TlCoF3 (Pm-3m) | r2SCAN+U fit to orders | magnon bandwidth by the fit to orders 26 meV | Curie-Weiss temperature by the fit to orders -167 K | magnon speed by the fit to orders 9.6 km/s | mean-field Néel temperature by the fit to orders 154 K
rubidium nickel tribromide (RbNiBr3) (Pm-3m) | r2SCAN+rVV10 fit to orders | magnon bandwidth by the fit to orders 229 meV | Curie-Weiss temperature by the fit to orders -1167 K | magnon speed by the fit to orders 101.0 km/s; vs lab value: RbNiBr3 (P63/mmc): Curie-Weiss temperature = -156 K
potassium iron(II) fluoride (KFeF3) (Cmmm) | r2SCAN+U fit to orders | magnon bandwidth by the fit to orders 21 meV | Curie-Weiss temperature by the fit to orders -174 K | magnon speed by the fit to orders 7.7 km/s | mean-field Néel temperature by the fit to orders 162 K
cobalt chloride (CoCl2) (I-42d) | r2SCAN+U fit to orders | magnon bandwidth by the fit to orders 16 meV | Curie-Weiss temperature by the fit to orders -88 K | magnon speed by the fit to orders 6.2 km/s | mean-field Néel temperature by the fit to orders 89 K; vs lab value: CoCl2 (CdCl2 type, R-3m): Curie-Weiss temperature = 38.1 K (magnetic susceptibility)
FeRhF6 (R-3) | r2SCAN+U fit to orders | magnon bandwidth by the fit to orders 4 meV | Curie-Weiss temperature by the fit to orders 29 K | spin-wave stiffness by the fit to orders 17 meV Å²
rutile VO2 (P42/mnm) | r2SCAN+U+rVV10 fit to orders | magnon bandwidth by the fit to orders 99 meV | Curie-Weiss temperature by the fit to orders 96 K | spin-wave stiffness by the fit to orders 80 meV Å²; vs lab value: Curie-Weiss temperature = -720 K (rutile, magnetic susceptibility)
K2NiMnCl6 (P4/m) | r2SCAN+U fit to orders | magnon bandwidth by the fit to orders 90 meV | Curie-Weiss temperature by the fit to orders -213 K | magnon speed by the fit to orders 11.4 km/s | mean-field Néel temperature by the fit to orders 289 K
CsV(SO4)2 (P-3) | r2SCAN+U fit to orders | magnon bandwidth by the fit to orders 2 meV | Curie-Weiss temperature by the fit to orders 4 K
Sr2Mn2O5 (Pbam) | r2SCAN+U fit to orders | magnon bandwidth by the fit to orders 100 meV | Curie-Weiss temperature by the fit to orders 57 K | magnon speed by the fit to orders 16.2 km/s | mean-field Néel temperature by the fit to orders 499 K
SrMnCl4 (I41/a) | r2SCAN+U+rVV10 fit to orders | magnon bandwidth by the fit to orders 1 meV | Curie-Weiss temperature by the fit to orders -10 K | magnon speed by the fit to orders 0.5 km/s
Ac2NiMnO6 (Fm-3m) | r2SCAN+U fit to orders | magnon bandwidth by the fit to orders 265 meV | Curie-Weiss temperature by the fit to orders 461 K | spin-wave stiffness by the fit to orders 184 meV Å²
Cr5F12 (C222), transition: Curie | r2SCAN+U fit to orders | magnon bandwidth by the fit to orders 143 meV
LiCr5Se8 (C2/m) | r2SCAN fit to orders | magnon bandwidth by the fit to orders 94 meV | Curie-Weiss temperature by the fit to orders 356 K | spin-wave stiffness by the fit to orders 137 meV Å²
MgNiO2 (P4/mmm) | r2SCAN+U+rVV10 fit to orders | magnon bandwidth by the fit to orders 134 meV | Curie-Weiss temperature by the fit to orders -535 K | magnon speed by the fit to orders 47.6 km/s
infinite-layer SrFeO2 (P4/mmm) | r2SCAN+U fit to orders | magnon bandwidth by the fit to orders 66 meV | Curie-Weiss temperature by the fit to orders -504 K | magnon speed by the fit to orders 25.1 km/s | mean-field Néel temperature by the fit to orders 498 K
Rb2CrBr2Cl2 (Cmce) | r2SCAN+rVV10 fit to orders | magnon bandwidth by the fit to orders 122 meV | Curie-Weiss temperature by the fit to orders 474 K
Mn3Pd2F10 (P2_1/c) | r2SCAN+U fit to orders | magnon bandwidth by the fit to orders 85 meV | Curie-Weiss temperature by the fit to orders -200 K | magnon speed by the fit to orders 7.2 km/s | mean-field Néel temperature by the fit to orders 255 K
NiCoF5 (C2) | r2SCAN+U fit to orders | magnon bandwidth by the fit to orders 55 meV | Curie-Weiss temperature by the fit to orders -248 K | magnon speed by the fit to orders 14.2 km/s | mean-field Néel temperature by the fit to orders 246 K
cobalt trifluoride (CoF3) (Pbam) | r2SCAN+U fit to orders | magnon bandwidth by the fit to orders 99 meV | Curie-Weiss temperature by the fit to orders -837 K | magnon speed by the fit to orders 34.6 km/s | mean-field Néel temperature by the fit to orders 760 K
NiInCl3 (Pm-3m) | r2SCAN+U+rVV10 fit to orders | magnon bandwidth by the fit to orders 137 meV | Curie-Weiss temperature by the fit to orders -633 K | magnon speed by the fit to orders 57.3 km/s
KPdCrF6 (P-31c) | r2SCAN+U fit to orders | magnon bandwidth by the fit to orders 9 meV | Curie-Weiss temperature by the fit to orders -27 K
bismuth manganite (BiMnO3) (C2/c) | r2SCAN+U fit to orders | magnon bandwidth by the fit to orders 106 meV | Curie-Weiss temperature by the fit to orders 405 K | spin-wave stiffness by the fit to orders 103 meV Å²; vs lab value: BiMnO3 (monoclinic distorted perovskite): Curie-Weiss temperature = 130 K (magnetic susceptibility)
vanadyl hydroxide (VO(OH)2) (C2/c) | r2SCAN+U+rVV10 fit to orders | magnon bandwidth by the fit to orders 15 meV | Curie-Weiss temperature by the fit to orders 13 K | spin-wave stiffness by the fit to orders 8 meV Å²
Mn2PdF6 (P4_2/mnm) | r2SCAN+U fit to orders | magnon bandwidth by the fit to orders 77 meV | Curie-Weiss temperature by the fit to orders -190 K | magnon speed by the fit to orders 3.6 km/s | mean-field Néel temperature by the fit to orders 232 K
Ac2CoMnO6 (C2/m) | r2SCAN+U fit to orders | magnon bandwidth by the fit to orders 186 meV | Curie-Weiss temperature by the fit to orders 480 K | spin-wave stiffness by the fit to orders 157 meV Å²
Ni4MnO5 (R-3m), transition: Néel | r2SCAN+U fit to orders | magnon bandwidth by the fit to orders 120 meV
LaMnO3 (P21/c) | r2SCAN+U fit to orders | magnon bandwidth by the fit to orders 223 meV | Curie-Weiss temperature by the fit to orders 833 K | spin-wave stiffness by the fit to orders 230 meV Å²; vs lab value: LaMnO3 (Pnma): Curie-Weiss temperature = 52 K
Cs2CrI4 (Cmce) | r2SCAN+rVV10 fit to orders | magnon bandwidth by the fit to orders 175 meV | Curie-Weiss temperature by the fit to orders 675 K
AgCoF3 (Pm-3m) | r2SCAN+U fit to orders | magnon bandwidth by the fit to orders 37 meV | Curie-Weiss temperature by the fit to orders -233 K | magnon speed by the fit to orders 13.1 km/s | mean-field Néel temperature by the fit to orders 217 K
rubidium ferrite (RbFeO2) (I-42d) | r2SCAN+U fit to orders | magnon bandwidth by the fit to orders 133 meV | Curie-Weiss temperature by the fit to orders -1369 K | magnon speed by the fit to orders 41.2 km/s | mean-field Néel temperature by the fit to orders 1293 K
Rb2NiFeCl6 (P4/mmm) | r2SCAN+U+rVV10 fit to orders | magnon bandwidth by the fit to orders 121 meV | Curie-Weiss temperature by the fit to orders -349 K | magnon speed by the fit to orders 22.9 km/s
CaMnF5 (C2/c) | r2SCAN+U fit to orders | magnon bandwidth by the fit to orders 11 meV | Curie-Weiss temperature by the fit to orders -82 K | magnon speed by the fit to orders 6.4 km/s | mean-field Néel temperature by the fit to orders 84 K